First-principles data

## RbPtVF6 [Imma]
PBE+U results
maximum site-projected spin moment: 1.850 μ_B

## Ga3Sb2As [P3m1], (0001) biaxial strain, ε = +1.5%
PBEsol results
unit-cell parameter a: 4.291 Å
unit-cell edge length c: 10.27 Å
crystal density: 5.348 g cm⁻³
mean nearest-neighbour distance: 2.570 Å
shortest As nearest-neighbour distance: 2.470 Å
distance from arsenic to the furthest atom in its first coordination sphere: 2.578 Å

## HfTiO4 [I-4m2], (001) biaxial strain, ε = -1%
PBEsol results
frequency of the lowest Γ-point optical mode (negative values denote imaginary frequencies): -29.87 cm-1
relative permittivity εr (electronic contribution, averaged over directions): 5.382
long-wavelength index of refraction (isotropic average): 2.320
optical birefringence (extraordinary minus ordinary): -0.144
measured: HfTiO4 (orthorhombic, Pbcn): refractive index 2.2 (film, at 550 nm, annealed, XPS Hf:Ti 0.38:0.62)

## Au2ClI [Amm2]
PBE+D3(BJ) results
frequency of the lowest Γ-point optical mode (negative values denote imaginary frequencies): 54.55 cm-1

## FeB [Pnma], (001) biaxial strain, ε = -1%
PBEsol results
mean density of states in a window of roughly ±0.2 eV centred on EF: 0.791 states/eV per atom
spin polarization near the Fermi level: -77.79 %
maximum site-projected spin moment: 1.148 μ_B
strain energy: 2.688 meV per atom
direction-averaged in-plane stress σip (positive for tension): -5.489 GPa
measured: unstrained FeB (Pnma): ordered moment 1.1 μB (for Fe, 4 K, magnetisation)

## Mg14AlSb [P-6m2], -3.6% biaxial strain in the (10-10) plane
PBE results
remark: doubtful
strain energy: 13.98 meV per atom

## GaPO4 [I-4], under uniaxial strain of +1.2% in the [110] direction
PBEsol results
computed minimum direct band gap: 5.034 eV
measured: unstrained GaPO4 (P3121): band gap 7.1 eV

## HfZrN2 [R3m]
PET-MAD-S 1.6 (machine-learned potential) results
average volume per atom: 15.0 A^3/atom

## MgCd2ZnS4 [Cm]
vdW-DF-C09 results
average volume per atom: 23.2 A^3/atom

## Cs2AgYCl6 [P4/mmm]
SCAN results
harmonic mean of the directional hole effective masses: 0.565 m_e

## CuNiBr4, sheet
PBEsol results
remark: doubtful
workfunction: 5.93 eV

## TiZr2NbSi4 [Pmmm], +2.4% biaxial strain in the (001) plane
PBEsol results
average volume per atom: 16.5 A^3/atom

## Sn2GeSiO8 [R3m]
PW91 results
computed electronic band gap: 2.05 eV

## RhIr3O8 [Cmmm], +2% biaxial strain in (001), no Poisson relaxation
LDA results
remark: doubtful
strain energy: 14.60 meV per atom

## In4Se3S [Cm]
PBE+D3(BJ) results
average volume per atom: 28.6 A^3/atom

## Ba2TaSnO6 [P4/mmm]
PBEsol results
average volume per atom: 14.5 A^3/atom

## PbGe5C2 [P3m1], at 1 gigapascals
GFN1-xTB (tight binding) results
mean density of states in a window of roughly ±0.4 eV centred on EF: 0.176 states/eV per atom

## cubic perovskite CsCaF3 [Pm-3m]
WC results
electron effective mass m*: 0.44 m_e

## Sc2O3 [R-3c], under uniaxial strain of -1% in the [0001] direction
PBEsol results
static dielectric constant ε0: 20.1
measured: unstrained Sc2O3 (phase not stated): static permittivity 14 (single crystal, 298 K, 50 Hz to 50 kHz)

## Sr2BiNbO6 [Pmm2]
PBEsol results
formation energy per atom: -2.46 eV per atom

## sinoite (Si2N2O), +2% biaxial strain in (100), no Poisson relaxation
r2SCAN results
strain energy: 9.703 meV per atom
direction-averaged in-plane stress σip (positive for tension): 6.885 GPa

## HfWO5 [I4mm], at 8 gigapascals
HSE06@PBE results
computed minimum direct band gap: 3.460 eV

## cubic perovskite BaCrO3 [Pm-3m]
LDA results
remark: not the ground state
magnetic moment per atom: 0.38 μB per atom

## Fe2AsCl [P-6m2]
PBEsol results
average volume per atom: 15.4 A^3/atom

## In2AlSb2As [P3m1], (0001) biaxial strain, ε = +1.2%
r2SCAN results
average volume per atom: 31.5 A^3/atom

## Pb5HgTe6 [P-6m2]
MACE-MPA-0 (machine-learned potential) results
formation energy per atom: -0.29 eV per atom

## PbTi2SnS6 [P4/mmm]
PBE results
formation energy per atom: -0.72 eV per atom

## AgC6 [P6/mmm], at the lattice parameters of CuC6
r2SCAN results
mean density of states in a window of roughly ±0.2 eV centred on EF: 0.251 states/eV per atom

## CoAuIn4 [R-3m]
rSCAN results
average volume per atom: 21.5 A^3/atom

## W2Mo2S5Se3 [P3m1], (0001) biaxial strain, ε = +2.4%
GFN1-xTB (tight binding) results
remark: doubtful: it relaxed to a cell whose proportions differ from the given one's by over 8%; without LO-TO splitting
highest Γ-point phonon frequency: 422 cm-1

## cubic LaAlO3, (111) biaxial strain, ε = +1%
HSE03 results
computed minimum direct band gap: 4.651 eV
measured: unstrained LaAlO3 (perovskite, R-3c): band gap 5.6 eV

## body-centered cubic Ti
PBE results
mean density of states in a window of roughly ±0.2 eV centred on EF: 2.318 states/eV per atom
average Fermi velocity: 2.946 10⁵ m/s